Simulation summary

According to PET-OMat-S (machine-learned potential), neutral La_i in Ag10LaSr (No. 47) (24-atom supercell, referenced to the pure elements) has a defect formation enthalpy ΔHf of 1.02 eV.
At the hybrid DFT (HSE06) level, BrCl6Cs2Cu (No. 139) shows a V/N of 32.6 Å³ per atom.
According to DFT (PBEsol), a (101) thin film of Ni4Sn2Sr (around 8 angstroms thick, outermost nickel swapped out for palladium) has an electronic density of states near the Fermi level (within about 0.2 eV) of 0.693 states/eV per atom.
At the PBEsol+DMFT level, C49 TiSi2 (Cmcm) shows a largest long-lived d-shell local moment in the paramagnetic state of 0.063 μB, a maximum instantaneous local moment of a d shell of 1.633 μB and a quasiparticle mass renormalisation of 1.097.
According to DFT (r2SCAN), the (001) surface of Au3InSb2 (No. 139) (film thickness 8.6 Å) has a ⟨dNN⟩ of 2.759 Å, a z_max − z_min of the slab's atomic positions of 5.793 Å and a min. internuclear distance of 2.697 Å.
At the hybrid DFT (HSE06) level, Fe substituting for Mo (next to 4 Mo and 4 W) in WMo3 (Fm-3m) (8.33% Fe) (remark: doubtful: the k-mesh, or the interpolation on it, may be too coarse) shows a total spin magnetic moment of the cell of 2 μB.
At the PET-OMat-S (machine-learned potential) level, neutral Ni_Ag in AgIn4Ni (No. 123) (24-atom supercell, referenced to the pure elements) shows a defect formation enthalpy ΔHf of -0.08 eV.
At the DFT (PBEsol) level, Ni3O6Tl (No. 12) shows a min. internuclear distance of 1.884 Å.
According to DFT (PBEsol), a (101) thin film of WGe2 (tungsten digermanide) (thickness: approx. 12 Å) has a unit-cell parameter a of 3.305 Å, a lattice parameter b of 8.834 Å, a ⟨dNN⟩ of 2.640 Å and a height difference Δz between the highest and lowest atoms of 11.20 Å.
At the DFT (PBEsol) level, BaGd2O5Pd (No. 127) shows a unit-cell parameter a of 6.554 Å and a unit-cell edge length c of 5.833 Å. As measured, it has a = 6.608, c = 5.873 Å (diffraction).
At the r2SCAN+SOC level, P_Se in CoSe (cobalt monoselenide) (No. 160) (1 in every 15 substituted) shows an electronic density of states near the Fermi level (within about 0.4 eV) of 0.677 states/eV per atom.
At the AM05 level, Ca_Pt in tetragonal diplatinum silicide (1 in every 16 substituted) (remark: doubtful: it includes the strain energy of another functional's geometry) shows a substitution energy E_sub of 1.82 eV.
According to DFT (LDA), Ge_Sn in Cu2ZnSnS4 (copper zinc tin sulfide) (No. 112) (1 in every 4 substituted) (remark: doubtful: it includes the strain energy of another functional's geometry) has a substitution energy E_sub of 0.10 eV.
According to hybrid DFT (HSE06), LaLu3O9Y2 (No. 8) has a calculated widest gap in the density of states around EF of 5.321 eV and a calculated electronic gap between occupied and empty levels of 5.321 eV.
At the DFT (r2SCAN) level, Y4Nb2Ir8GaSi5 (Cmm2) (far pair) shows a shortest Ga···Ga pair distance d_min of 5.805 Å.
At the DFT (r2SCAN) level, the (010) surface of Al2CuISe3 (No. 8) (film thickness 9.7 Å) shows a surface energy of 0.50 J/m^2.
According to rVV10, Sb_S in 2H-tantalum(IV) sulfide (1 in every 16 substituted) (remark: doubtful: the cells may differ in a second way, such as a distortion that only some of them made, so their differences needn't come from the stated change) has an electronic density of states near the Fermi level (within about 0.4 eV) of 0.657 states/eV per atom.
According to DFT (PBEsol), Cd_In (site 2 of 3) in Ag2In5 (No. 139) (1 in every 25 substituted) has a substitution energy E_sub of 0.00 eV.
At the DFT (PBEsol) level, neutral Zr_Ni (site 4 of 4) in FeNi9Zr2 (No. 123) (48-atom supercell, referenced to the pure elements) shows a defect formation enthalpy ΔHf of 0.94 eV.
At the vdW-DF-C09 level, O8SnZr3 (No. 71) shows a calculated bandgap of 2.40 eV.
According to GAM, Nb_Ti in NTi2Zr (No. 65) (1 in every 18 substituted) has an electronic density of states near the Fermi level (within about 0.4 eV) of 0.576 states/eV per atom.
At the OFR2 level, Si_Ge (site 2 of 7) in Ge7Sn5 (No. 8) (14.3% Si-doped) shows an electronic density of states near the Fermi level (within about 0.4 eV) of 0.076 states/eV per atom.
At the DD-PBE0 level, Bi substituting for Pt in Sn3PtS3Se5 (P3m1) (1 in 4) shows a calculated electronic gap between occupied and empty levels of 0.000 eV.
According to DFT (PBEsol), Au2CrPd (No. 123) has a unit-cell parameter a of 3.966 Å and a unit-cell edge length c of 3.971 Å.
At the DFT (PBEsol) level, a neutral Mg-on-Sc antisite in MgSc2InN (P4/mmm) (30-atom cell) shows an electronic density of states near the Fermi level (within about 0.4 eV) of 0.313 states/eV per atom.
According to DFT (r2SCAN), Ir4Ni (No. 87) has a calculated bandgap of 0.00 eV.
At the hybrid DFT (HSE06) level, EuIn2Ir4Ge4 (I-42m) shows a highest spin moment of any atom of 6.944 μB.
At the DFT (PBEsol) level, a (010) thin film of CuTeY2 (ca. 11 Å thick, in the ordered crystal's own setting) shows a work function φ of 3.84 eV.
According to hybrid DFT (HSE06), BaGeMg (No. 198) has a calculated widest gap in the density of states around EF of 0.823 eV and a calculated electronic gap between occupied and empty levels of 0.823 eV.
According to DFT (r2SCAN), a neutral N interstitial in ScPd5In2 (I4/mmm) (32-atom cell) has an electronic density of states near the Fermi level (within about 0.4 eV) of 0.320 states/eV per atom.
At the PBEsol+D3(BJ) level, Cs3PS2Se (No. 8) (remark: doubtful: it includes the strain energy of another functional's geometry) shows an enthalpy of mixing ΔH_mix from the R3m end members Cs3PS3 and Cs3PSe3 of 5.956 meV per atom.
According to PET-OMat-S (machine-learned potential), AgAu5Cu (Imm2) has a compression modulus of 127 GPa.